DFT results

Cu₂SrO₂ (Fddd), Ga incorporated on the Cu sublattice, 1/12 substitution
functional: r2SCAN meta-GGA
cell parameter a: 7.994 angstrom
cell parameter along the b axis: 7.912 angstrom
unit cell dimension c: 9.573 angstrom
avg. dopant–NN distance (2 neighbors): 1.948 angstrom
atomic volume change ΔΩ/Ω_0: 3.028 %

ZrHf₃Sr₄O₁₂ (P1̄)
functional: HSE06 hybrid DFT
cell parameter a: 5.767 angstrom
cell parameter along the b axis: 5.807 angstrom
unit cell dimension c: 8.171 angstrom

A-type gadolinium sesquioxide, Sr incorporated on the Gd sublattice, 1/12 substitution
functional: DFT (PBEsol)
cell parameter a: 3.720 angstrom
unit cell dimension c: 5.842 angstrom
avg. dopant–NN distance (7 neighbors): 2.535 angstrom
atomic volume change ΔΩ/Ω_0: 1.062 %

Ir7Ga (Fm-3m)
functional: r2SCAN meta-GGA
cell parameter a: 7.683 angstrom

WV₂HfO₁₀ (P4)
functional: r2SCAN meta-GGA
cell parameter a: 6.848 angstrom
unit cell dimension c: 4.012 angstrom

Al₆BAs₇ (R3m), Zn incorporated on the Al sublattice (site 2 of 6), 1/24 substitution
functional: r2SCAN meta-GGA
cell parameter a: 3.928 angstrom
unit cell dimension c: 67.98 angstrom
avg. dopant–NN distance (4 neighbors): 2.435 angstrom
atomic volume change ΔΩ/Ω_0: -0.144 %

vanadium(IV) oxyfluoride (VOF₂) (P1), Fe incorporated on the vanadium sublattice (site 4 of 4), 1/12 substitution
functional: r2SCAN meta-GGA
cell parameter a: 5.092 angstrom
cell parameter along the b axis: 5.119 angstrom
unit cell dimension c: 9.143 angstrom
avg. dopant–NN distance (6 neighbors): 1.940 angstrom
atomic volume change ΔΩ/Ω_0: -0.229 %

ZrSc₂N₃ (P3̄m1)
functional: r2SCAN meta-GGA
cell parameter a: 3.201 angstrom
unit cell dimension c: 7.841 angstrom

ferroelectric lithium metatantalate, Ca incorporated on the Li sublattice, 1/8 substitution
functional: r2SCAN meta-GGA
cell parameter a: 5.246 angstrom
unit cell dimension c: 13.74 angstrom
avg. dopant–NN distance (6 neighbors): 2.389 angstrom
atomic volume change ΔΩ/Ω_0: 3.644 %

Cd3HgSeTe3 (P1), As substituting for Te (site 1 of 3), 1 in 12
functional: r2SCAN meta-GGA
cell parameter a: 4.532 angstrom
cell parameter along the b axis: 7.880 angstrom
unit cell dimension c: 7.878 angstrom
avg. dopant–NN distance (4 neighbors): 2.583 angstrom
atomic volume change ΔΩ/Ω_0: -1.611 %

hafnium(IV) oxide (HfO₂) (P4₂/nmc), W incorporated on the Hf sublattice, W doping level: 12.5%
functional: HSE06 hybrid DFT
cell parameter a: 3.570 angstrom
unit cell dimension c: 5.114 angstrom
avg. dopant–NN distance (4 neighbors): 2.006 angstrom
atomic volume change ΔΩ/Ω_0: -1.727 %

Fe₈TaZrHf₂ (P3m1), Y incorporated on the Hf sublattice (next to 12 Fe, 3 Hf and 1 Ta), Y doping level: 25%
functional: r2SCAN meta-GGA
cell parameter a: 4.991 angstrom
unit cell dimension c: 8.138 angstrom
avg. dopant–NN distance (16 neighbors): 2.991 angstrom
atomic volume change ΔΩ/Ω_0: 1.674 %

Zn₄Mg₂S₅Se (Cm)
functional: HSE06 hybrid DFT
cell parameter a: 14.52 angstrom
cell parameter along the b axis: 3.926 angstrom
unit cell dimension c: 9.346 angstrom

TaNbN (Cm)
functional: r2SCAN meta-GGA
cell parameter a: 5.299 angstrom
cell parameter along the b axis: 9.180 angstrom
unit cell dimension c: 4.957 angstrom
calculated density: 11.89 g/cc
mean nearest-neighbour (NN) spacing: 2.152 angstrom
lattice angle β of the conventional cell: 90.01 degrees

SnSiTe₃ (P1̄), Sb incorporated on the Sn sublattice, 1/6 substitution
functional: r2SCAN meta-GGA
cell parameter a: 4.202 angstrom
cell parameter along the b axis: 7.984 angstrom
unit cell dimension c: 10.87 angstrom
avg. dopant–NN distance (6 neighbors): 3.241 angstrom
atomic volume change ΔΩ/Ω_0: 0.538 %

HfCuGe2 (P4/nmm)
functional: r2SCAN meta-GGA
cell parameter a: 3.764 angstrom
unit cell dimension c: 9.072 angstrom
calculated density: 10.01 g/cc
mean nearest-neighbour (NN) spacing: 2.593 angstrom
avg. distance from Cu to its 8 NNs: 2.564 angstrom

lanthanum orthovanadate (LaVO₄) (I4₁/a), Cl incorporated on the O sublattice, Cl doping level: 6.25%
functional: HSE06 hybrid DFT
cell parameter a: 5.283 angstrom
unit cell dimension c: 12.02 angstrom
mean dopant–nearest-neighbour distance: 2.400 angstrom
atomic volume change ΔΩ/Ω_0: 4.430 %

AlSnTe (C2/m)
functional: rVV10
cell parameter a: 7.555 angstrom
cell parameter along the b axis: 4.373 angstrom
unit cell dimension c: 12.52 angstrom
calculated density: 4.478 g/cc
mean nearest-neighbour (NN) spacing: 2.710 angstrom
avg. distance from Al to its 4 NNs: 2.753 angstrom

W₂S₃Te, vanadium incorporated on the W sublattice (next to 5 S and 1 Te) in a sheet, 1/12 substitution
functional: r2SCAN meta-GGA
cell parameter a: 3.281 angstrom
cell parameter along the b axis: 5.646 angstrom
out-of-plane distance between the outermost atoms: 3.490 angstrom
avg. dopant–NN distance (6 neighbors): 2.437 angstrom
relative change in area per atom: 0.559 %

CdZnS2 (Cm)
functional: r2SCAN meta-GGA
cell parameter a: 13.17 angstrom
cell parameter along the b axis: 3.953 angstrom
unit cell dimension c: 6.944 angstrom

NiPt₃La₂Si₄ (C222)
functional: r2SCAN meta-GGA
cell parameter a: 6.007 angstrom
cell parameter along the b axis: 6.032 angstrom
unit cell dimension c: 9.857 angstrom

β-CuCNS (R3m), Hf substituting for Cu, 1 in 8
functional: HSE06 hybrid DFT
cell parameter a: 3.889 angstrom
unit cell dimension c: 16.68 angstrom
mean dopant–nearest-neighbour distance: 2.055 angstrom
atomic volume change ΔΩ/Ω_0: 1.624 %

Mo₄WNb₃ (P4/mmm), Bi incorporated on the W sublattice, 1/4 substitution
functional: r2SCAN meta-GGA
cell parameter a: 3.225 angstrom
unit cell dimension c: 12.84 angstrom
avg. dopant–NN distance (8 neighbors): 2.837 angstrom
atomic volume change ΔΩ/Ω_0: 1.457 %

K₄H₃Cl (Cmmm)
functional: r2SCAN meta-GGA
cell parameter a: 8.319 angstrom
cell parameter along the b axis: 11.76 angstrom
unit cell dimension c: 4.147 angstrom

technetium(III) bromide (TcBr₃) (Pmmn)
functional: r2SCAN+rVV10
cell parameter a: 6.008 angstrom
cell parameter along the b axis: 11.03 angstrom
unit cell dimension c: 6.373 angstrom
measured: a = 5.972, b = 11.066, c = 6.387 Å (single crystal, single-crystal X-ray diffraction, on the paper's own axes)

Ir₃Si (I4/mcm), Pb incorporated on the Si sublattice, 1/8 substitution
functional: r2SCAN meta-GGA
cell parameter a: 5.262 angstrom
unit cell dimension c: 8.128 angstrom
avg. dopant–NN distance (8 neighbors): 2.689 angstrom
atomic volume change ΔΩ/Ω_0: 2.570 %

AgNiCo₂ (P4/mmm), Zn incorporated on the Ni sublattice, 1/8 substitution
functional: r2SCAN meta-GGA
cell parameter a: 3.602 angstrom
unit cell dimension c: 3.883 angstrom
avg. dopant–NN distance (12 neighbors): 2.639 angstrom
atomic volume change ΔΩ/Ω_0: 0.700 %

φ-In₂Ag (I4/mcm), Na incorporated on the Ag sublattice, Na doping level: 25%
functional: DFT (PBEsol)
cell parameter a: 6.927 angstrom
unit cell dimension c: 5.696 angstrom
avg. dopant–NN distance (10 neighbors): 3.049 angstrom
atomic volume change ΔΩ/Ω_0: 4.538 %

NiIrSr₂ (R3m), Pd incorporated on the Ir sublattice, 1/7 substitution
functional: r2SCAN meta-GGA
cell parameter a: 4.191 angstrom
avg. dopant–NN distance (3 neighbors): 2.508 angstrom
atomic volume change ΔΩ/Ω_0: 0.305 %

In2Ga2AlN5 (Cm), Ge substituting for Al, 14.3% Ge
functional: r2SCAN meta-GGA
cell parameter a: 10.93 angstrom
cell parameter along the b axis: 3.292 angstrom
unit cell dimension c: 8.135 angstrom
avg. dopant–NN distance (4 neighbors): 1.901 angstrom
atomic volume change ΔΩ/Ω_0: 0.555 %

In3Ga2AlSb6 (Pm), As substituting for Sb (next to 1 Ga and 3 In), 1 in 12
functional: r2SCAN meta-GGA
cell parameter a: 7.744 angstrom
cell parameter along the b axis: 4.461 angstrom
unit cell dimension c: 10.92 angstrom
avg. dopant–NN distance (4 neighbors): 2.634 angstrom
atomic volume change ΔΩ/Ω_0: -1.692 %

CuCs₅As₂ (R3̄m), K incorporated on the Cs sublattice (14-fold site), 1/20 substitution
functional: HSE06 hybrid DFT
cell parameter a: 6.247 angstrom
unit cell dimension c: 28.09 angstrom
avg. dopant–NN distance (14 neighbors): 4.032 angstrom
atomic volume change ΔΩ/Ω_0: -0.606 %